Calculated properties

crystal & space group & case & functional & remark & result & experiment \\
\hline
Be$_{2}$KBO$_{3}$F$_{2}$ & R32 & - & PBEsol & - & wavenumber of the lowest-lying optical phonon at the Brillouin zone centre (negative if imaginary) 77.18 cm^-1; average ε$_{∞}$ 2.221; polarization-averaged long-wavelength refractive index 1.490; optical birefringence (extraordinary minus ordinary) -0.092 & refractive index = 1.401 (single crystal, at 589.3 nm, along c), size of the birefringence = 0.088 (at 400 nm, optically negative) \\
PbGe7 & P3m1 & - & GFN1-xTB (tight binding) & - & wavenumber of the lowest-lying optical phonon at the Brillouin zone centre (negative if imaginary) 27.74 cm^-1 & - \\
CuAu-ordered GaAlN2 & P-4m2 & +2% biaxial strain in the (001) plane & vdW-DF & - & wavenumber of the lowest-lying optical phonon at the Brillouin zone centre (negative if imaginary) 250.5 cm^-1 & - \\
GaSc$_{3}$N$_{4}$ & Pm & lattice parameters set to In$_{3}$GaN$_{4}$ values & PBE & - & wavenumber of the lowest-lying optical phonon at the Brillouin zone centre (negative if imaginary) 132.1 cm^-1 & - \\
cinnabar-type mercuric telluride & - & - & PBE+D3(BJ) & - & wavenumber of the lowest-lying optical phonon at the Brillouin zone centre (negative if imaginary) 25.11 cm^-1 & - \\
ZrWN2 & P-3m1 & - & PET-OMat-S (machine-learned potential) & - & wavenumber of the lowest-lying optical phonon at the Brillouin zone centre (negative if imaginary) 131.4 cm^-1 & - \\
tetragonal lead titanium oxide & - & ε_[110] = +4.5%, uniaxial & PBEsol & doubtful & wavenumber of the lowest-lying optical phonon at the Brillouin zone centre (negative if imaginary) -56.10 cm^-1 & - \\
ZnMg$_{3}$Se$_{4}$ & P$\bar{4}$3m & - & r2SCAN & - & wavenumber of the lowest-lying optical phonon at the Brillouin zone centre (negative if imaginary) 79.07 cm^-1; average ε$_{∞}$ 4.699; polarization-averaged long-wavelength refractive index 2.168; optical birefringence (extraordinary minus ordinary) 0.000 & - \\
molybdenum(IV) selenide & - & freestanding sheet, -2% equibiaxial in-plane strain & LDA & - & wavenumber of the lowest-lying optical phonon at the Brillouin zone centre (negative if imaginary) 171.7 cm^-1 & - \\
cubic perovskite rubidium lead tribromide & - & - & PBEsol & - & wavenumber of the lowest-lying optical phonon at the Brillouin zone centre (negative if imaginary) -33.45 cm^-1 & - \\
ferroelectric LN & - & - & PBEsol & - & wavenumber of the lowest-lying optical phonon at the Brillouin zone centre (negative if imaginary) 147.9 cm^-1; average ε$_{∞}$ 5.447; polarization-averaged long-wavelength refractive index 2.334; optical birefringence (extraordinary minus ordinary) -0.040 & electronic permittivity = 4.5 (single crystal, at 1060 nm, square of refractive index at 1.06 um), refractive index = 2.15 (at 1300 nm), size of the birefringence = 0.09 (single crystal, at 589 nm) \\
ZrCo$_{2}$Si$_{6}$ & I4/mmm & - & SevenNet-0 (machine-learned potential) & - & wavenumber of the lowest-lying optical phonon at the Brillouin zone centre (negative if imaginary) 87.66 cm^-1 & - \\
HgPbS$_{2}$ & P3m1 & - & PBE & - & wavenumber of the lowest-lying optical phonon at the Brillouin zone centre (negative if imaginary) 14.28 cm^-1 & - \\
gallium sesquisulfide & R$\bar{3}$c & lattice parameters set to In$_{2}$S$_{3}$ values & PBEsol & - & wavenumber of the lowest-lying optical phonon at the Brillouin zone centre (negative if imaginary) -51.18 cm^-1 & - \\
1T-HfSe2 & P-3m1 & -1.5% biaxial strain in the (0001) plane & r²SCAN+rVV10 & - & wavenumber of the lowest-lying optical phonon at the Brillouin zone centre (negative if imaginary) 104.1 cm^-1 & - \\
ScAlN2 & P4/mmm & -0.8% biaxial strain in the (110) plane & MACE-MPA-0 (machine-learned potential) & - & wavenumber of the lowest-lying optical phonon at the Brillouin zone centre (negative if imaginary) 148.2 cm^-1 & - \\
Co$_{6}$NbW & P$\bar{6}$m2 & - & MACE-MPA-0 (machine-learned potential) & - & wavenumber of the lowest-lying optical phonon at the Brillouin zone centre (negative if imaginary) 107.1 cm^-1 & - \\
AlAgNiRu & F$\bar{4}$3m & - & PBE & - & wavenumber of the lowest-lying optical phonon at the Brillouin zone centre (negative if imaginary) 155.3 cm^-1 & - \\
SnSi2Ge3 & I-4m2 & +1% biaxial strain in the (001) plane & LDA & - & wavenumber of the lowest-lying optical phonon at the Brillouin zone centre (negative if imaginary) 67.36 cm^-1 & - \\
Mn$_{2}$CuLiO$_{4}$ & P$\bar{1}$ & - & PET-OMat-S (machine-learned potential) & - & wavenumber of the lowest-lying optical phonon at the Brillouin zone centre (negative if imaginary) -111.3 cm^-1 & - \\
Zr2SiN4 & Pm & - & SevenNet-l3i5+D3(BJ) (machine-learned potential) & doubtful: it relaxed to a cell whose proportions differ from the given one's by over 8% & wavenumber of the lowest-lying optical phonon at the Brillouin zone centre (negative if imaginary) 59.64 cm^-1 & - \\
Na2O & Pn-3m & - & PBEsol & - & wavenumber of the lowest-lying optical phonon at the Brillouin zone centre (negative if imaginary) -30.66 cm^-1 & - \\
MoSSe & P63mc & +2.25% biaxial strain in the (0001) plane & PBE+D3(BJ) & - & wavenumber of the lowest-lying optical phonon at the Brillouin zone centre (negative if imaginary) 30.60 cm^-1; average ε$_{∞}$ 14.07 & - \\
Al$_{3}$PAs$_{2}$ & I$\bar{4}$m2 & ε_[100] = -0.75%, uniaxial & PBE & - & wavenumber of the lowest-lying optical phonon at the Brillouin zone centre (negative if imaginary) 91.97 cm^-1; average ε$_{∞}$ 8.981; polarization-averaged long-wavelength refractive index 2.997 & - \\
MnCu$_{3}$Sb$_{2}$ & P4mm & - & MACE-MPA-0 (machine-learned potential) & - & wavenumber of the lowest-lying optical phonon at the Brillouin zone centre (negative if imaginary) 67.89 cm^-1 & - \\
W$_{3}$TaC$_{2}$N$_{2}$ & Pmm2 & - & MACE-MPA-0 (machine-learned potential) & - & wavenumber of the lowest-lying optical phonon at the Brillouin zone centre (negative if imaginary) 92.21 cm^-1 & - \\
GaIn$_{3}$P$_{4}$ & P$\bar{4}$3m & ε_[110] = -2%, uniaxial & MACE-MPA-0+D3(BJ) (machine-learned potential) & - & wavenumber of the lowest-lying optical phonon at the Brillouin zone centre (negative if imaginary) 63.71 cm^-1 & - \\
Fe$_{3}$Co & P4/mmm & - & PBEsol & - & wavenumber of the lowest-lying optical phonon at the Brillouin zone centre (negative if imaginary) 204.9 cm^-1 & - \\
PbTiCSn & Pmm2 & - & PBE+D3(BJ) & - & wavenumber of the lowest-lying optical phonon at the Brillouin zone centre (negative if imaginary) -37.33 cm^-1 & - \\
YSc$_{4}$N$_{5}$ & I4/mmm & - & r2SCAN & - & wavenumber of the lowest-lying optical phonon at the Brillouin zone centre (negative if imaginary) 111.6 cm^-1 & - \\
LuTaO4 & I-4m2 & - & MACE-MPA-0 (machine-learned potential) & - & wavenumber of the lowest-lying optical phonon at the Brillouin zone centre (negative if imaginary) 59.66 cm^-1 & - \\
GeSnSe$_{4}$ & - & freestanding sheet & LDA & - & wavenumber of the lowest-lying optical phonon at the Brillouin zone centre (negative if imaginary) 64.72 cm^-1 & - \\